First-principles data

r2SCAN+D3(BJ) gives Mo3S3Se2Te (Cm) (remark: without LO-TO splitting) a highest optical phonon frequency at Γ of 428 cm⁻¹.
MACE-MPA-0 (machine-learned potential) predicts that In4As2NP (Cm) has a V/N of 24.7 Å³/atom.
HSE06 predicts that Cu2CdGeS2Se2 (Fmm2) has a compression modulus of 65 GPa.
r2SCAN predicts that In3GaO6 (R3) has a calculated density of 7.125 g/cm^3, a ⟨dNN⟩ of 2.045 Å, a lattice parameter a of 5.380 Å, a c lattice constant of 14.23 Å and a ⟨d⟩ from the Ga site to its 6 NNs of 2.022 Å.
PET-MAD-S 1.6 (machine-learned potential) gives AuLaO2 (R-3m) a lowest q = 0 optical phonon frequency ν_opt (minus sign if imaginary) of 83.43 cm⁻¹.
PBEsol predicts that NaBaScWO6 (F-43m) has a Poisson's ratio (Voigt–Reuss–Hill average) of 0.268, an isotropic aggregate VP of 6.701 km s⁻¹, a transverse elastic wave velocity in the polycrystal of 3.776 km s⁻¹ and an elastic Debye temperature θD of 532.2 K.
LDA gives CrSiTe3 (R-3) a calculated band gap of 0.47 eV. In the lab, it shows a band gap of 0.4 eV (layered rhombohedral R-3, single crystal, 300 K, UV-visible absorption).
PBEsol predicts that GaAl2N3 (I-4m2) (-3% equibiaxial strain in (001), other strain components zero) has an energy difference ΔE with respect to the unstrained lattice of 28.72 meV per atom and an average in-plane stress (tensile positive) of -14.95 GPa.
PBEsol gives Cd3Mg3S2Se4 (P-3m1) an elastic Debye temperature θD of 329.6 K.
SG4 predicts that Au3SnSb2 (I4/mmm) has a formation energy of -0.09 eV per atom.
r2SCAN gives Mg2Hg3Zn3Se8 (P3m1) a conduction-band effective mass of 0.07 m0.
HSEsol gives Sr2GaSi (Amm2) a calculated band gap of 0.00 eV.